Q: What does DFT (r2SCAN) give for CrB-type AlZr?
A: The incompressibility is 115 GPa.

Q: What does DFT (r2SCAN) give for ScAlN2 (R-3m)?
A: The incompressibility is 238 GPa.

Task: estimate the DFT (r2SCAN) result for CuBa2O2Br (R-3m).
Answer: incompressibility 45 GPa

Task: estimate the r2SCAN+rVV10 result for BPS4 (I222).
Answer: incompressibility 20 GPa

Task: estimate the DFT (r2SCAN) result for YBO3 (R-3c).
Answer: incompressibility 147 GPa
Measurements on YBO3 (monoclinic pseudo-vaterite, C2/c) find a bulk modulus of 164 GPa (high-pressure powder XRD).

Q: What does r2SCAN+rVV10 give for Hf8P9Se7 (P4mm)?
A: The incompressibility is 114 GPa.

Task: estimate the DFT (r2SCAN) result for YSrAsS (R3m).
Answer: incompressibility 63 GPa

Q: What does DFT (r2SCAN) give for Be4P6N12S (Cm)?
A: The incompressibility is 151 GPa.

Q: What does DFT (r2SCAN) give for HgF2 (Fm-3m)?
A: The incompressibility is 105 GPa.
Experimentally, HgF2 (Fm-3m) has a bulk modulus of 94.4 GPa (powder, high-pressure X-ray diffraction).

Q: What does DFT (r2SCAN) give for CuPtPd (C2/m)?
A: The incompressibility is 206 GPa.

Q: What does DFT-LDA give for Pd4SrRb (F-43m)?
A: The incompressibility is 99 GPa.

Q: What does DFT (r2SCAN) give for OsPS (P2_1/c)?
A: The incompressibility is 206 GPa.

Q: What does DFT (r2SCAN) give for AlGaNd2O6 (P2_1/c)?
A: The incompressibility is 189 GPa.

Q: What does DFT (r2SCAN) give for AcB4O6N (Pmn21)?
A: The incompressibility is 182 GPa.

Q: What does DFT (r2SCAN) give for TiZrSc2N4 (I4/mmm)?
A: The incompressibility is 244 GPa.

Task: estimate the DFT (r2SCAN) result for BaSm2PdO5 (P4/mbm).
Answer: incompressibility 140 GPa

Q: What does DFT (r2SCAN) give for MoMgO3 (P-1)?
A: The incompressibility is 181 GPa.

Q: What does DFT (r2SCAN) give for PaTlO3 (Pm-3m)?
A: The incompressibility is 147 GPa.

Task: estimate the DFT (r2SCAN) result for wurtzite MgTe.
Answer: incompressibility 37 GPa

Task: estimate the DFT (r2SCAN) result for Co4P6N12S (I-43m).
Answer: incompressibility 160 GPa

Q: What does DFT (r2SCAN) give for CoPS (P2_13)?
A: The incompressibility is 159 GPa.

Q: What does DFT (r2SCAN) give for Mg3TeO6 (R-3)?
A: The incompressibility is 137 GPa.

Q: What does DFT (r2SCAN) give for Al3ScSiC4 (P3m1)?
A: The incompressibility is 181 GPa.

Task: estimate the DFT (r2SCAN) result for chalcopyrite BeSiN2 (I-42d).
Answer: incompressibility 238 GPa

Q: What does r2SCAN+rVV10 give for BPSe2S2 (P-4)?
A: The incompressibility is 40 GPa.

Task: estimate the DFT (r2SCAN) result for ZrGa2 (I4/mmm).
Answer: incompressibility 106 GPa

Task: estimate the DFT (r2SCAN) result for Al2In2ZnO7 (R3m).
Answer: incompressibility 195 GPa

Task: estimate the DFT (r2SCAN) result for VSmB4 (Pbam).
Answer: incompressibility 209 GPa

Q: What does DFT (r2SCAN) give for NaF (P6_3/mmc)?
A: The incompressibility is 54 GPa.
As measured, NaF (villiaumite, Fm-3m) has a bulk modulus of 46.7 GPa (isothermal, static compression).

Task: estimate the DFT (r2SCAN) result for AlScCO (P6_3mc).
Answer: incompressibility 185 GPa

Task: estimate the DFT (r2SCAN) result for Lu2O2S (P6_3/mmc).
Answer: incompressibility 138 GPa

Task: estimate the DFT (r2SCAN) result for MgNd2N2Se (P6_3/mmc).
Answer: incompressibility 101 GPa